DFT results

Compound	Space group	Case	observed	Functional	Remark	Result
TaCu	R3̄m	biaxial ε_∥ = +1.5%, (0001) plane	-	ADP (force field)	doubtful: it relaxed to a cell whose proportions differ from the given one's by over 8%	volume 16.3 Å³/atom
rock salt lanthanum monosulfide	-	-	volume = 25.08 Å³/atom (diffraction)	CHGNet 0.3.0 (machine-learned potential)	-	volume 25.4 Å³/atom
Ni₂CrVO₆	P2₁/m	-	-	PBE+U	-	volume 9.8 Å³/atom
CsPbBr₂I	Amm2	+3% uniaxial strain parallel to [100]	-	PBEsol	-	longest distance from I to its first shell of neighbours 3.167 Å; mean transverse strain -0.409 %
MgPb₂S₂Se	Imm2	+1.5% (100) biaxial strain, out-of-plane dimension fixed	-	HSE06	-	theoretical band gap 1.28 eV
HfZrSnO6	P3m1	-	-	PBE0	-	theoretical smallest direct gap 5.279 eV
Sr₂TiIrS₆	I4/m	-	-	MACE-MPA-0 (machine-learned potential)	-	elastic constant C44 23.71 GPa; Poisson's ratio (Hill average) 0.334; longitudinal speed of sound in a polycrystal 4.984 km/s; transverse speed of sound in a polycrystal 2.487 km/s; elastic Debye temperature 300.9 K
AlVSe₄	-	2D slab	-	PBE	-	theoretical band gap 0.00 eV
SrCaNb₂O₆	P4/mmm	-	-	LDA	doubtful	density of states within about 0.2 eV of the Fermi level 0.242 states/eV per atom
Zn₄InGaO₇	P6₃/mmc	biaxial ε_∥ = -1.2%, (0001) plane	-	PBE	-	strain normal to the (0001) plane 1.012 %
NaSi	Fm-3m	-	-	r2SCAN	doubtful: it includes the strain energy of another functional's geometry	formation energy 0.99 eV/atom
Sn₂CSi₅	Cmm2	under 3 GPa pressure	-	r2SCAN	-	lattice constant a 7.540 Å; lattice constant b 7.679 Å; lattice constant c 5.459 Å; density 4.096 g/cm³; mean distance to the nearest neighbour 2.190 Å; shortest distance from Sn to its first shell of neighbours 2.272 Å